DFT results

Within r2SCAN+rVV10, KSb2Se4 (space group P-1, #2) is found to have a density of 4.87 g/cm³, an energy above competing phases of -3 meV/atom and a cohesive energy of 3.05 eV/atom.
Within r2SCAN, a (231)-oriented GeIrTi surface (space group Ima2, #46) is found to have a surface energy of 1.57 J/m2.
BaCaSi (space group Pnma, #62) was studied in r2SCAN, where its volume equals 33.1 Å³/atom.
Al2N4SiZn (space group I-42m, #121) was studied in r2SCAN+rVV10, where its magnetic moment equals 0.00 μB/atom.
L21 AlCo2Fe was studied in r2SCAN, where its root-mean-square Fermi velocity equals 7.96 10⁵ m/s, its plasma frequency along a equals 5.71 eV, its plasma frequency along b equals 5.71 eV and its plasma frequency along c equals 5.71 eV.
When AsBiO4 (phase not stated) is measured, the formation enthalpy is -795.21 kJ/mol (298.15 K). tetrarooseveltite (AsBiO4) was studied in PBE0, where its formation energy equals -1.30 eV/atom.
a (001)-oriented AgBHg2S4 surface (space group I-42m, #121) was studied in r2SCAN (remark: may be polar), where its surface energy equals 1.26 J/m2.
Within HSEsol, BaCd7I40Rb24 (space group I-4m2, #119) is found to have a theoretical band gap of 3.51 eV.
Al15O48RuY16 (space group P-1, #2) was studied in r2SCAN0 (remark: the magnetic order is undecided), where its largest atomic moment equals 0.64 μB and its magnetisation equals 0.01 T.
Within r2SCAN, a (10-10)-oriented AcMg6Zn4 surface (space group P-6m2, #187) is found to have an adsorption energy of whole CH4 in r2SCAN of -0.16 eV.
Within the study of doping limits (r2SCAN, against HSE06's band edges), GeLiO5Ta (space group C2/c, #15) is found to have a n-type doping limit below the conduction-band bottom of 1.58 eV.
Within r2SCAN, hexagonal NTa2 (space group P-31m, #162) is found to have an elongation of the equilibrium shape of 1.05, a flatness of the equilibrium shape of 1, a share of the equilibrium shape on its main form of face of 55 %, a mean surface energy of the equilibrium shape of 2.65 J/m², a formation energy of a 5 nm particle of -0.752 eV per atom and a sphericity of the equilibrium shape of 0.93.
a (101)-oriented AgAs4Ho4Pd3 surface (space group Pm, #6) was studied in r2SCAN, where its surface energy equals 1.19 J/m2.
Ba3LaO4 (space group C2/m, #12) was studied in r2SCAN, where its density equals 6.31 g/cm³, its energy above competing phases equals 26 meV/atom and its states at Fermi level equals 0.22 per eV per atom.
Measurements on C2La (I4/mmm) find a volume of 16.95 Å³/atom (diffraction). tetragonal C2La (space group I4/mmm, #139) was studied in r2SCAN, where its volume equals 17.1 Å³/atom.
Within r2SCAN+rVV10, a (230)-oriented Cd3MgS4 surface (space group Pmn21, #31) is found to have a surface energy of 0.60 J/m2.
Within r2SCAN, BaCaAg (space group P21/c) is found to have a formation energy of -0.18 eV/atom.
Within r2SCAN, Ni2Re (space group Immm, #71) (remark: 54% if the elements aren't told apart) is found to have a share of the equilibrium shape on its main form of face of 42 %.
Tl2Ni3S4 (space group Fmmm) was studied in r2SCAN, where its formation energy equals -0.48 eV/atom.
a (001)-oriented Cu2Y2Zn surface (space group Immm, #71) was studied in PBEsol, where its work function equals 2.61 eV.
Measurements on Zr3O (R-3c) find a volume of 17.83 Å³/atom (diffraction). Within r2SCAN+rVV10, Zr3O (space group R-3c) is found to have a volume of 17.8 Å³/atom.
half-Heusler RhSnTa was studied in r2SCAN, where its formation energy equals -0.52 eV/atom.
Within r2SCAN, a (001)-oriented GeLiNdO4 surface (space group Pbcn, #60) (remark: 4f levels left out) is found to have an ionization potential of 7.35 eV.
The (0001) surface of PdTl2As (space group R3m) was studied in r2SCAN+rVV10, where its surface energy equals 0.27 J/m2.